| Formula | Symmetry | Case | Theory | Result | experimental value |
|---|---|---|---|---|---|
| (111) Al3Os2WGe2 surface | P4/mmm, tetragonal | - | r²SCAN | surface energy σ 2.03 J m⁻² | - |
| Y2Zr2O7 | P-1 | - | r²SCAN | optical dielectric constant calculated with r2SCAN 4.27 | - |
| CaAs2O6 | C2/c, monoclinic | - | r²SCAN | magnetic moment per atom 0.00 μB/atom | - |
| (0001) CrN2H2 surface | P6_3/mmc, hexagonal | spin-restricted | r²SCAN+rVV10 | ionisation energy 2.88 eV | - |
| Hg2PoSe | Pmmn | - | r²SCAN+rVV10 | magnetic moment per atom 0.00 μB/atom | - |
| W2Li2O7 | C2, monoclinic | - | r²SCANh | theoretical electronic band gap 3.74 eV | W2Li2O7 (P-1): band gap = 4.03 eV (powder, UV-Vis diffuse reflectance) |
| CaNaBr3Cl2 | Pnma, orthorhombic | - | r²SCAN | formation energy from the elements -1.64 eV/atom | - |
| BiAl2P | I-42d, tetragonal | - | r²SCAN+rVV10 | formation energy from the elements -0.30 eV/atom | - |
| TaVB2 | Amm2 | - | r²SCAN | density 10.35 g/cm3; decomposition energy (negative if stable) 30 meV/atom; cohesive energy 7.12 eV/atom; total density of states (TDOS) at EF 0.25 per eV per atom | - |
| Ti4N3 | P2/c, monoclinic | - | r²SCAN | volume 10.8 Å3/atom | - |
| ordered Mg0.75Hg0.25Te | P-43m, cubic | - | HSEsol, of the electrons alone, at long wavelengths | optical birefringence 0.000; index of refraction 2.479 | - |
| Ti2AlMg2Lu3O12 | I4_1/acd, tetragonal | - | r²SCAN | shear elastic modulus 80 GPa; tensile modulus 207 GPa | - |